First-principles data

AlInN5Sc3 (space group R3m), -1% uniaxial strain along [1-100] by DFT-PBE -> hole mass (harmonic mean over directions) 0.647 m_e, energy relative to the unstrained cell 1.179 meV/atom, uniaxial stress, positive in tension -3.257 GPa
W7Re (space group C2/m) by SevenNet-0 (machine-learned potential) -> bulk modulus 308 GPa
InGaSb2 (space group P3m1), -1% biaxial strain in the (0001) plane by PET-OMat-S+D3(BJ) (machine-learned potential) -> lowest optical phonon at the zone centre (negative if imaginary) 25.87 cm⁻¹
MgSnSeTe (space group P4/mmm), -1.5% uniaxial strain along [110] by PET-OMat-S (machine-learned potential) -> volume 27.1 Å³/atom
Ni2PdRuSi4 (space group Pm), +2.25% uniaxial strain along [010], other dimensions held by DFT-PBEsol -> density of states within about 0.2 eV of the Fermi level 0.285 states/eV per atom, energy relative to the unstrained cell 4.402 meV/atom, uniaxial stress, positive in tension 4.606 GPa
P-AuBr, -1.6% biaxial strain in the (001) plane by DFT (LDA) -> calculated band gap 1.27 eV
BeCd3S2Se2 (space group P3m1) by HSE06@PBE -> calculated band gap 1.81 eV
O4TaY (space group P-4m2), at 7.5 GPa by DFT (LDA) -> calculated smallest direct gap 2.686 eV [measured: O4TaY (C2/c) at ambient pressure: band gap 5.0 eV (transmittance)]
Ge9Si7 (space group P3m1), +1% biaxial strain in the (10-10) plane by MACE-MPA-0 (machine-learned potential) -> energy relative to the unstrained cell 2.222 meV/atom, mean in-plane stress, positive in tension 1.599 GPa
rutile-type O2Zr by RPBE (remark: doubtful: it includes the strain energy of another functional's geometry) -> energy relative to the P42/nmc structure -26.69 meV/atom
BiSb3Te6, freestanding sheet by DFT-r2SCAN -> ionization potential 5.16 eV
NbSi4TaTi2 (space group Pmmm), -0.8% biaxial strain in the (010) plane by DFT-PBE (remark: doubtful: the k-mesh, or the interpolation on it, may be too coarse) -> density of states within about 0.2 eV of the Fermi level 0.530 states/eV per atom